First-principles data

crystal  space group  system  theory  remark  result  experiment
rhombohedral titanium ruthenium antimonide Ti₂Ru₃Sb₂  R3m  -  DFT (r2SCAN)  -  ρ_calc 9.08 g/cm³; energy above the lowest-energy combination of other phases -43 meV per atom; crystal binding energy relative to isolated atoms 5.41 eV atom⁻¹  -
OsBe4Si  F-43m  -  DFT (r2SCAN)  -  ρ_calc 7.82 g/cm³; energy above the lowest-energy combination of other phases -56 meV per atom; crystal binding energy relative to isolated atoms 5.02 eV atom⁻¹; density of states at the Fermi energy 0.00 per eV per atom  -
LiSbTeO6  R3  -  vdW-DF-cx  -  V/N 13.1 Å³ per atom  -
Cu2ZnGa2Te5  C2  -  the Wannier-Mott model (on r²SCAN's masses and permittivity)  -  Wannier-Mott exciton radius 101.4 angstrom; Wannier-Mott exciton binding energy 0.006 eV  -
orthorhombic Nb₃B₃C  Cmcm  -  DFT (r2SCAN)  -  V/N 10.5 Å³ per atom  volume = 10.47 Å³/atom (diffraction)
monoclinic Cs₃H(SH)₂  C2/m  gap: HSE06, wavelength: 589, thickness: 500  r²SCAN+rVV10 with independent particles and HSE06's gap, where absorption reaches 1 per μm  by direct transitions alone, 0.19 eV above the indirect gap  E(α = 1 μm⁻¹) 4.19 eV  -
triclinic sodium lutetium fluoride Na₃LuF₆  P-1  -  DFT (r2SCAN)  -  E_form -3.53 eV atom⁻¹  -
tetragonal LiSc₂Pb intermetallic  I4/mmm  -  DFT (r2SCAN)  -  largest atomic magnetic moment 0.61 μB; magnetisation μ0M 0.00 T; magnitude of the spin polarization at the Fermi level 0.0 %; energetic preference for ferromagnetism over the lowest-lying alternative ordering -23.3 meV per magnetic atom  -
trigonal tellurium disulfide  P-3m1  -  DFT (r2SCAN)  -  V/N 25.9 Å³ per atom  -
tetragonal calcium cobalt ruthenium arsenide CaCoRuAs₂  I-4m2  -  DFT (r2SCAN)  -  ρ_calc 6.57 g/cm³; energy above the lowest-energy combination of other phases 52 meV per atom; crystal binding energy relative to isolated atoms 4.40 eV atom⁻¹; density of states at the Fermi energy 0.41 per eV per atom  -
orthorhombic sodium thioarsenate  Pmn2₁  -  r²SCAN, for one domain at 0 K  -  absolute value of the piezoelectric charge constant d33 along the c axis 44.2 pC/N  -
tetragonal La₇Th₈Al₅ intermetallic  P4/m  -  DFT (r2SCAN)  -  net magnetization 0.00 μB/atom  -
tetragonal actinium selenide Ac₂Se  P4/nmm  -  DFT-PBE  -  E_form -1.16 eV atom⁻¹  -
monoclinic palladium platinum phosphide PdPtP₄  P2₁/c  -  DFT (r2SCAN)  -  static dielectric constant 25.1  -
Mg5InGa  Ima2  -  DFT (r2SCAN)  -  V/N 21.5 Å³ per atom  -
tetragonal Na₂LiPS₄  I-42m  -  r²SCAN+rVV10, for one domain at 0 K  -  absolute value of the piezoelectric charge constant d33 along the c axis 0.0 pC/N  -